Au2Li5Tl [I4/mmm], 197Au Mössbauer effect | r2SCAN | quadrupole splitting ΔEQ of Au: 0.77 mm/s | electric field gradient (EFG) Vzz at gold nuclei: 7.26 ×10²¹ V/m² | EFG asymmetry parameter η at the Au site: 0.00
AsLa3S6 [Cmc21] | r²SCAN+SOC | intrinsic σ/τ along the a axis at 900 K: 1.4e-05 ×10¹⁸ per Ω m s | b-axis electrical conductivity per relaxation time σ/τ of the undoped material at 900 K: 9.9e-06 ×10¹⁸ per Ω m s | intrinsic σ/τ along c at 900 K: 2.5e-05 ×10¹⁸ per Ω m s
BiMg2FeO6 [R3] | r²SCAN+SOC | orbital moment per Fe atom for M ∥ [0.38 1 −0.01]: 0.015 μB | orbital moment per Fe atom for M ∥ [1 0.18 0.33]: 0.015 μB
TiFeGa5 [P4/mmm] | r²SCAN+SOC | magnetocrystalline anisotropy constant: -0.44 MJ/m³ | magnetocrystalline anisotropy energy: -0.29 meV per magnetic atom
Ni6PdRh [P4/mmm] | r²SCAN+SOC | rhodium orbital moment m_orb for S ∥ c: 0.073 μB | palladium orbital moment m_orb for S ∥ c: 0.031 μB | Rh orbital moment for magnetization along the a axis: 0.070 μB | Pd orbital moment for magnetization along the a axis: 0.025 μB
Cl8OsZn2 [P-1] | HSE06 | calculated lowest direct bandgap: 1.72 eV
rhombohedral GeTe(11-20) covered by cubic InTe(110) | r²SCAN+rVV10 with HSE06 band edges (remark: this method failed a lab check: a barrier's change between two metals on one substrate) | Schottky barrier to the valence band: 0.15 eV
Cd4O5Zn [I4] | GW (G₀W₀@HSE06) | calculated band-gap energy: 1.60 eV [measured: Cd0.8Zn0.2O (alloy, Fm-3m): optical gap = 2.52 eV (film, Optical gap)]
Ac2MnNaO6 [P21/c] | HSE06 | largest absolute integrated magnetization in any Mn atomic sphere: 2.73 μB | largest absolute integrated magnetization in any O atomic sphere: 0.50 μB
CuGdO2 [R-3m] | r²SCAN+SOC | orbital moment per Gd atom for M ∥ [−0.03 −0.07 1]: 0.020 μB | Gd orbital moment for magnetization along the a axis: 0.017 μB
Co2Mg3Tb4 [P2/m] | r2SCAN | smallest spin wave velocity: 7.7 km s⁻¹
AuGaSrZn2 [Imm2], 197Au Mössbauer effect | r2SCAN | quadrupole splitting ΔEQ of Au: 1.13 mm/s | electric field gradient (EFG) Vzz at gold nuclei: 9.38 ×10²¹ V/m² | EFG asymmetry parameter η at the Au site: 0.93
amorphous Ti0.7Sc0.3O1.59N0.18 on monolayer MoS2 | r²SCAN with hybrid band edges (remark: a learned potential made the glass; this method failed its lab check) | conduction band offset (Ti0.7Sc0.3O1.59N0.18 relative to MoS2): 1.094 eV | valence band offset (hole barrier): 0.978 eV
TbSF [P4/nmm], N on S's site | HSE06 (remark: 4f levels left out) | (2+/1+) charge transition level above the VBM: 0.59 eV | (2+/1+) charge transition level below the CBM: 1.59 eV | (1+/1-) charge transition level above the VBM: 0.89 eV | (1+/1-) charge transition level below the CBM: 1.29 eV
MoS8W3 [P-6m2] | r²SCAN+SOC (remark: The undoped crystal's own electrons and holes change the coefficient by 10 μV/K or more up to 10¹⁸ per cm³ at 900 K, and the second set's often at heavier doping and lower temperature too. Those values hang on the gap, and on giving electrons and holes the same relaxation time. r2SCAN usually makes a gap too narrow) | undoped c-axis Seebeck coefficient at 600 K: 473 uV/K | undoped c-axis Seebeck coefficient at 900 K: 302 uV/K
LaCu3Fe4O12 [Im-3], at 600 K | r²SCAN+U | heat-carrier mean free path (median): 37 nm | median heat-carrier speed: 3.8 km s⁻¹ | median phonon lifetime (heat-carrying modes): 10 ps
AuCTaTi [R3m], 197Au Mössbauer effect | r2SCAN | quadrupole splitting ΔEQ of Au: -3.93 mm/s | electric field gradient (EFG) Vzz at gold nuclei: -37.0 ×10²¹ V/m² | EFG asymmetry parameter η at the Au site: 0.00
AsCu3O4 [I-42m] | GW (G₀W₀@HSE06) | calculated lowest direct bandgap: 1.25 eV
Au3CuHf2 [P4mm] | r2SCAN | convex hull distance ΔE_hull: 42 meV atom⁻¹ | cohesive energy: 4.96 eV atom⁻¹ | electronic DOS g(EF): 0.29 per eV per atom | bare Sommerfeld coefficient: 4.08 mJ/(mol K²) | D_calc: 15.93 g cm⁻³
IrTeY2 [R3m], 193Ir Mössbauer effect | r²SCAN+rVV10 | quadrupole splitting ΔEQ of Ir: 0.66 mm/s | electric field gradient (EFG) Vzz at iridium nuclei: 4.25 ×10²¹ V/m² | EFG asymmetry parameter η at the Ir site: 0.00
La3N2 [P-3m1] | r²SCAN+rVV10 | universal anisotropic index: 8.2
Au2BaSiTe4 [I-42m] | r²SCAN+rVV10 | electric field gradient (EFG) Vzz at gold nuclei: 20.8 ×10²¹ V/m² | EFG asymmetry parameter η at the Au site: 0.00
C2IrY [Amm2] | r2SCAN | EFG asymmetry parameter η at the Y site: 0.25 | electric field gradient (EFG) Vzz at iridium nuclei: 58.1 ×10²¹ V/m² | EFG asymmetry parameter η at the Ir site: 0.18 | absolute value of eQV_zz/h at the iridium nucleus: 1146 MHz | max. NQR freq. (Ir): 576 MHz
C2H7NS [Cc] | r²SCAN+rVV10 | vibrational entropy at 50 K: 16 J/(mol K)